First-principles data

We ran rVV10 on TaTi2Se6 (C2/m) and found that its average volume per atom is 22.7 Å3/atom. We ran PET-OMat-S (machine-learned potential) on Cu<sub>2</sub>AuSn (Fm-3m) and found that its average volume per atom is 16.2 Å3/atom. When Ru<sub>11</sub>Ni (Pmm2) is calculated with PBE, the average volume per atom is 13.6 Å3/atom. When Cd<sub>3</sub>HgS<sub>4</sub> (P-43m) is calculated with PET-OMAD-S (machine-learned potential), the average volume per atom is 24.9 Å3/atom. When SrCaScGeO<sub>6</sub> (F-43m) is calculated with PBEsol, the average volume per atom is 11.9 Å3/atom. We ran PBEsol on ZrWAl6 (C2/m) (+1% biaxial strain in the (001) plane) and found that its average volume per atom is 16.1 Å3/atom. When AlBN<sub>2</sub> (Pmm2) is calculated with r2SCAN+D3(BJ), the average volume per atom is 11.6 Å3/atom. When K<sub>2</sub>TaNbO<sub>6</sub> (Fm-3m) (at 2.5 GPa) is calculated with PET-OMAD-S (machine-learned potential), the average volume per atom is 12.5 Å3/atom. As measured, PbS (Fm-3m) has a volume of 25.91 Å³/atom (150 K, diffraction). When galena (PbS) (Fm-3m) is calculated with MACE-MPA-0 (machine-learned potential), the average volume per atom is 27.3 Å3/atom. In the lab, Si2Ni (Fm-3m) shows a volume of 13.17 Å³/atom (diffraction). We ran revPBE on Si<sub>2</sub>Ni (Fm-3m) and found that its average volume per atom is 13.6 Å3/atom. We ran PET-OMat-S (machine-learned potential) on Zn<sub>2</sub>GeSiN<sub>4</sub> (Pc) (-0.5% uniaxial strain along [001]) and found that its average volume per atom is 11.1 Å3/atom. Measurements on unstrained NaSn2As2 (R-3m) find a volume of 25.55 Å³/atom (diffraction). When NaSn2As2 (R-3m) (-0.75% biaxial strain in the (0001) plane) is calculated with PET-OMAD-S (machine-learned potential), the average volume per atom is 25.3 Å3/atom.